Q: What does r²SCAN+U give for Ba2MnIrO6 (space group Fm-3m)?
A: The largest atomic moment is 4.13 μB, the magnetisation is 0.17 T and the lead of parallel spins over the best other order is -82 meV per magnetic atom.

As measured, SrFeO3 (Pm-3m) has a saturation moment per atom of 0.7 μB (in a saturating field, 4 K, pulsed-field magnetization along [111]). As measured, SrFeO3 (perovskite, Pm-3m) has an ordered moment of 2.7 μB (for Fe, 77 K, helical spin structure).
Q: What does r2SCAN give for SrFeO3 (strontium ferrate(IV)) (space group R-3m)?
A: The largest atomic moment is 3.51 μB, the magnetisation is 0.61 T, the size of the spin polarisation at Fermi level is 100 % and the lead of parallel spins over the best other order is 13 meV per magnetic atom.

Q: What does PBE give for GdLuN2 (space group R-3m)?
A: The largest atomic moment is 6.84 μB, the magnetisation is 1.41 T, the size of the spin polarisation at Fermi level is 92 % and the lead of parallel spins over the best other order is 1 meV per magnetic atom.

Q: What does r2SCAN give for Mn2O6Te (space group P312)?
A: The largest atomic moment is 4.22 μB, the magnetisation is 0.00 T and the lead of parallel spins over the best other order is -5 meV per magnetic atom.

Q: What does r2SCAN give for V2BO4 (space group Pnma)?
A: The largest atomic moment is 1.95 μB, the magnetisation is 0.01 T, the size of the spin polarisation at Fermi level is 73 % and the lead of parallel spins over the best other order is -37 meV per magnetic atom.

Measurements on Ni (Fm-3m) find an ordered moment of 0.62 μB (for Ni, neutron scattering) and a saturation magnetisation of 0.641 T (fcc, 0 K, bulk).
Task: estimate the PBE result for Ni (nickel) (space group Fm-3m).
Answer: largest atomic moment 0.68 μB, magnetisation 0.68 T, size of the spin polarisation at Fermi level 80 % and lead of parallel spins over the best other order 55 meV per magnetic atom

Q: What does r2SCAN give for CoGe4Mn3 (space group R3)?
A: The largest atomic moment is 2.88 μB, the magnetisation is 0.90 T, the size of the spin polarisation at Fermi level is 8 % and the lead of parallel spins over the best other order is 18 meV per magnetic atom.

Q: What does r²SCAN+U give for Cr3KO4 (space group Pmmm)?
A: The largest atomic moment is 2.86 μB, the magnetisation is 0.00 T, the size of the spin polarisation at Fermi level is 0.0 % and the lead of parallel spins over the best other order is -96 meV per magnetic atom.

Task: estimate the PBE result for Cs2BaEuI6 (space group P21/c).
Answer: largest atomic moment 6.92 μB, magnetisation 0.15 T and lead of parallel spins over the best other order 0.0 meV per magnetic atom

Q: What does r2SCAN give for Fe7Al (space group Im-3m)?
A: The largest atomic moment is 2.75 μB, the magnetisation is 2.19 T and the size of the spin polarisation at Fermi level is 18 %.

Task: estimate the r2SCAN result for Fe2Ir (space group I4/mmm).
Answer: largest atomic moment 3.13 μB, magnetisation 2.08 T, size of the spin polarisation at Fermi level 40 % and lead of parallel spins over the best other order 91 meV per magnetic atom

Q: What does r2SCAN give for U2TaN3 (space group P63/mmc)?
A: The largest atomic moment is 1.64 μB, the magnetisation is 0.00 T, the size of the spin polarisation at Fermi level is 0.0 % and the lead of parallel spins over the best other order is -39 meV per magnetic atom.